First-principles data

## anduoite (ruthenium diarsenide)
DFT (PBE) results
volume per atom: 17.2 Å3/atom
lab value: volume 16.61 Å³/atom (diffraction)

## Lu₃PS₃ (Pm-3m, #221)
hybrid DFT (HSE06) results
theoretical band gap: 0.95 eV

## rubidium tantalum telluride (Rb₃TaTe₅) (P-62m, #189)
r2SCAN+rVV10 results
magnetization M: 0.00 μB per atom

## calcium zinc iron oxide (CaZnFe₂O₆) (R3, #146)
DFT (r2SCAN) results
enthalpy of formation: -1.83 eV atom⁻¹

## CFLi₃O₃ (P6₃mc, #186)
DFT (r2SCAN) results
enthalpy of formation: -2.19 eV atom⁻¹

## O′3-type Co₂Na₃O₆Sb
DFT (r2SCAN) results
theoretical smallest direct band-gap energy E_g,dir: 1.20 eV

## silver iron oxide (Ag₄Fe₃O₇) (R-3, #148)
r2SCAN+U results
enthalpy of formation: -1.01 eV atom⁻¹

## cobalt palladium chloride (Co₂PdCl₆) (P-3m1, #164)
r2SCAN+U results
remark: the magnetic order is undecided
magnetization M: 0.44 μB per atom

## gadolinium lutetium scandium sulfide (Gd₂LuScS₆) (P2₁/c, #14)
DFT (r2SCAN) results
volume per atom: 22.3 Å3/atom

## Cu3O4 (Pnnm)
DFT (r2SCAN) results
enthalpy of formation: -0.62 eV atom⁻¹

## intermetallic HgCd₂ (P-3m1, #164), non-spin-polarized
DFT (r2SCAN) results
enthalpy of formation: 0.04 eV atom⁻¹

## praseodymium magnesium oxide (Pr₂MgO₄) (Cmce, #64), element: Mg
DFT (r2SCAN) results
electric field gradient V_zz at the Mg site: 3.67 10²¹ V/m²
EFG asymmetry parameter η at Mg: 0.14
quadrupole coupling of ²⁵Mg: 17.66 MHz
frequency of ²⁵Mg's highest NQR line: 5.28 MHz

## thallium actinium copper selenide (TlAc₂CuSe₄) (I-42d, #122)
r2SCAN+rVV10 results
magnetization M: 0.00 μB per atom

## europium scandium oxide (Eu₂Sc₂O₅) (Ima2, #46)
DFT (r2SCAN) results
largest local moment: 6.67 μ_B
magnetization: 1.24 T
ferromagnetic stabilization energy relative to the lowest competing magnetic order: 1 meV per magnetic atom

## sodium iron oxide (NaFe₁₁O₁₆) (C2, #5), pH: 7
a Pourbaix diagram (r2SCAN+U, with tabulated energies of ions and oxides) results
ΔG_pbx (pH 7, 1.23 V): 0.14 eV atom⁻¹
mole fraction of constituent elements other than O and H leached or evolved as gas at 1.23 V, pH 7: 8 %
volume ratio of oxygen-containing solid products to the parent phase at pH 7 and 1.23 V: 0.9

## potassium radium gallium telluride (KRaGaTe₅) (I4/mcm, #140)
r2SCAN+rVV10 results
magnetization M: 0.00 μB per atom